{"formula": "GaAl2PAs2", "sg": "Cm", "xc": "HSE06", "theoretical bandgap energy [eV]": 2.1}
{"formula": "cubic aluminum nitride", "sg": "No. 216", "case": "+0.8% uniaxial strain along [111]", "xc": "PBE0", "theoretical bandgap energy [eV]": 5.3, "experiment": "unstrained AlN (zincblende, F-43m): band gap = 5.4 eV (indirect)"}
{"formula": "ordered AlP0.5As0.5", "sg": "No. 156", "case": "-4.5% biaxial strain in the (11-20) plane, other dimensions held", "xc": "PBE+D3", "theoretical bandgap energy [eV]": 1.1}
{"formula": "VTaSi4", "sg": "No. 3", "case": "+3% biaxial strain in the (001) plane, other dimensions held", "xc": "LDA", "theoretical bandgap energy [eV]": 0.0}
{"formula": "AlGa2N3", "sg": "No. 119", "case": "+4.5% shear strain between [100] and [001]", "xc": "PBEsol", "theoretical bandgap energy [eV]": 2.3, "experiment": "AlGa2N3 (alloy, P63mc): band gap = 4.09 eV (film, photoluminescence peak)"}
{"formula": "BaCaTi2O6", "sg": "P4/mmm", "case": "at 8 GPa", "xc": "HSE06", "theoretical bandgap energy [eV]": 3.4}
{"formula": "ordered W0.5Mo0.5Te2", "case": "nanosheet, -1.6% biaxial strain in its plane", "xc": "HSE06", "theoretical bandgap energy [eV]": 1.6}
{"formula": "ZrSi3O8", "sg": "P-4m2", "xc": "PBEsol", "theoretical bandgap energy [eV]": 3.3}
{"formula": "tetragonal tungsten(VI) oxide", "sg": "No. 129", "xc": "rev-vdW-DF2", "theoretical bandgap energy [eV]": 0.5, "experiment": "WO3 (P21/c): band gap = 2.7 eV (n-type)"}
{"formula": "CuMgO2", "case": "sheet", "xc": "PBE", "theoretical bandgap energy [eV]": 0.0}
{"formula": "SiGe2C", "sg": "P-4m2", "case": "+1.5% uniaxial strain along [100], other dimensions held", "xc": "PBE", "theoretical bandgap energy [eV]": 0.0}
{"formula": "GaN5O14", "sg": "No. 82", "case": "at 1.5 GPa", "xc": "HSE06@PBE", "theoretical bandgap energy [eV]": 4.1}
{"formula": "B20 iron monosilicide", "xc": "PBEsol", "remark": "doubtful: the gap is so narrow that the bands may be crossed or inverted", "theoretical bandgap energy [eV]": 0.1, "experiment": "band gap = 0.07 eV (cubic B20, single crystal, 10 K, infrared reflectivity with Kramers-Kronig analysis)"}
{"formula": "Y3TlZnP4", "sg": "P-43m", "xc": "HSE06@PBE", "theoretical bandgap energy [eV]": 1.5}
{"formula": "B2 WMo", "sg": "Pm-3m", "case": "at 6 GPa", "xc": "PBEsol", "theoretical bandgap energy [eV]": 0.0}
{"formula": "Al2Y5LaO12", "sg": "No. 8", "xc": "mBJ", "theoretical bandgap energy [eV]": 5.5}
{"formula": "MoSSe", "sg": "P-6m2", "xc": "HSE06", "theoretical bandgap energy [eV]": 1.1, "experiment": "MoSSe (P3m1): optical gap = 1.78 eV (film, 1 layer, 0 K, photoluminescence of the neutral exciton)"}
{"formula": "ordered MgSe0.8Te0.2", "sg": "No. 119", "xc": "PBE0", "theoretical bandgap energy [eV]": 3.5}
{"formula": "antifluorite Li2Te", "sg": "Fm-3m", "case": "at 1 GPa", "xc": "GW (G0W0 from PBE)", "theoretical bandgap energy [eV]": 3.7}
{"formula": "Ga4TeSeS2", "sg": "Fmm2", "xc": "r²SCAN", "theoretical bandgap energy [eV]": 0.2}
{"formula": "alpha-germanium monotelluride", "sg": "No. 160", "case": "+2% biaxial strain in the (0001) plane, other dimensions held", "xc": "r²SCAN", "theoretical bandgap energy [eV]": 0.6, "experiment": "unstrained GeTe (R3m): optical gap = 0.8 eV (crystalline, approximate absorption edge, probably Burstein-shifted above the true gap)"}
{"formula": "ordered In0.625Al0.375N", "sg": "No. 12", "case": "+0.5% biaxial strain in the (010) plane", "xc": "HSE06@PBE", "theoretical bandgap energy [eV]": 2.1}
{"formula": "SnSSe", "case": "nanosheet, +2.4% biaxial strain in its plane", "xc": "rev-vdW-DF2", "theoretical bandgap energy [eV]": 1.0}
{"formula": "ordered In0.4Ga0.6As", "sg": "No. 160", "case": "on the lattice of In2Ga3P5", "xc": "AM05", "theoretical bandgap energy [eV]": 0.4, "experiment": "In0.4Ga0.6As (alloy, F-43m): band gap = 0.9 eV (polycrystal, direct, n-type, extrapolated to 0 K, optical absorption)"}
{"formula": "MoZrSeSTe2", "sg": "No. 156", "case": "on the lattice of WMoSeSTe2", "xc": "rev-vdW-DF2", "theoretical bandgap energy [eV]": 0.0}
{"formula": "Ca3Ba2As2O2", "sg": "No. 139", "xc": "HSEsol", "theoretical bandgap energy [eV]": 1.9}
{"formula": "SnWSe2Te2", "sg": "No. 156", "xc": "HSE06", "theoretical bandgap energy [eV]": 0.0}
{"formula": "CuNi", "sg": "No. 141", "case": "+1.5% biaxial strain in the (001) plane", "xc": "PBE", "theoretical bandgap energy [eV]": 0.0}
{"formula": "Li3Al2", "sg": "R-3m", "case": "+3% biaxial strain in the (0001) plane", "xc": "SCAN", "theoretical bandgap energy [eV]": 0.0}
{"formula": "ordered W0.5Mo0.5S1.5Se0.5", "sg": "No. 156", "case": "+0.5% biaxial strain in the (0001) plane", "xc": "HSE06@PBE", "theoretical bandgap energy [eV]": 1.2}
{"formula": "Sn2CSi5", "sg": "Cmm2", "case": "at 4 GPa", "xc": "LDA", "theoretical bandgap energy [eV]": 0.0}
{"formula": "ordered Cd0.25Hg0.75S0.5Se0.5", "sg": "No. 156", "case": "at 8 GPa", "xc": "LDA", "theoretical bandgap energy [eV]": 0.0}